Within RPBE, BSb [Pm-3m] is found to have a volume per atom of 16.6 Å³/atom.
Measurements on NaMnO2 (C2/m) at ambient pressure find a volume of 10.70 Å³/atom (diffraction). Within PET-OMat-S+D3(BJ) (machine-learned potential), NaMnO2 [P-1] (at 4.5 GPa) is found to have a volume per atom of 10.5 Å³/atom.